Benchmark for PbFCl-type BaHBr

Lattice constant c. Measurements give 7.428 Å (PbFCl type) and 7.418 Å (PbFCl type). Calculations give 7.449 Å with PBE.

Lattice constant a. Experiment gives 4.57 Å (tP6). Calculations give 4.559 Å with PBE.

Density. In the lab it is 4.69 g/cm³ (PbFCl type) and 4.73 g/cm³ (PbClF type, 298 K). Calculations give 4.68 g/cm³ with PBE, 4.73 g/cm³ with r2SCAN and 4.85 g/cm³ with r²SCAN+rVV10.

Volume. Experiment gives 25.30 Å³/atom (diffraction) and 25.79 Å³/atom (diffraction). Calculations give 25.8 Å³/atom with PBE, 25.52 Å³/atom with r2SCAN, 25.65 Å³/atom with MACE-MPA-0 (machine-learned potential), 24.92 Å³/atom with r²SCAN+rVV10 and 24.42 Å³/atom with vdW-DF-cx.